Simulation summary

Task: estimate the DFT (PBEsol) result for the (112̄0) facet of rhombohedral silicon carbide (SiC) (space group R3̄m) (7.7 Å film).
Answer: electron work function 4.90 eV
Measurements on SiC (hexagonal, P63mc) find a work function of 4.4 eV (300 K).

Task: estimate the DFT (PBEsol) result for the (110) facet of cubic GaSc (space group Pm3̄m) (9.5 Å film).
Answer: density of electronic states g(E) within roughly 0.2 eV on either side of the Fermi level 0.802 states/eV per atom

Q: What does DFT-LDA give for cubic CdLi (space group Fd3̄m)?
A: The density of electronic states g(E) within roughly 0.4 eV on either side of the Fermi level is 0.325 states/eV per atom.

Q: What does r2SCAN meta-GGA give for the (010) facet of orthorhombic NiPdSi₂ (space group Pmn2₁) (10.7 Å film)?
A: The electron work function is 4.79 eV.

Task: estimate the SCAN result for SnGe2N4 (space group P21/m).
Answer: calculated direct band gap 1.536 eV

Q: What does PET-OMAD-S (machine-learned potential) give for orthorhombic WTa₂CN₂ (space group Amm2)?
A: The average volume per atom is 11.3 A^3/atom.

Task: estimate the DFT-LDA result for the (100) facet of tetragonal cesium lead bromide (CsPbBr₃) (space group I4/mcm) (11.9 Å film).
Answer: VBM depth below vacuum 5.91 eV
In experiments on CsPbBr3 (orthorhombic perovskite, Pnma), the ionisation energy is 6.53 eV (film, UPS with fitted band onset).

Task: estimate the PBEsol+D3 result for the (100) facet of tetragonal CdSrGeTe₄ (space group P4̄2m) (12.6 Å film).
Answer: CBM depth below vacuum 4.80 eV

Q: What does DFT (PBEsol) give for Fe2Ni (space group I4/mmm)?
A: The magnetic moment is 1.81 μB/atom.

Q: What does HSE06 hybrid DFT give for the (110) surface of Pb4CdTe5 (space group I4/m) (7.1 Å film)?
A: The calculated direct band gap is 1.563 eV.

Q: What does DFT (PBEsol) give for orthorhombic InSc₃YN₅ (space group Imm2)?
A: The ΔHf is -1.56 eV/atom.

Q: What does r2SCAN meta-GGA give for orthorhombic WCd₃N₄ (space group Pmn2₁)?
A: The average volume per atom is 15.5 A^3/atom.

Task: estimate the PBEsol+D3(BJ) result for the (112̄0) facet of trigonal CdMgSTe (space group P3m1) (8.6 Å film).
Answer: CBM depth below vacuum 4.00 eV

Q: What does DFT-LDA give for the (100) facet of tetragonal aluminum vanadate (AlVO₄) (space group I4̄m2) (7.4 Å film)?
A: The CBM depth below vacuum is 7.04 eV.

Q: What does DFT-LDA give for the (010) facet of orthorhombic Ni₂GeSi (space group Pmn2₁) (16.0 Å film)?
A: The electron work function is 4.91 eV.

Task: estimate the DFT-LDA result for the (112̄0) facet of trigonal Cu₂Au (space group P3̄m1) (4.1 Å film).
Answer: average distance from each atom to its closest neighbor 2.445 angstrom, slab thickness between the outermost nuclei 2.821 angstrom and minimum nearest-neighbour distance 2.337 angstrom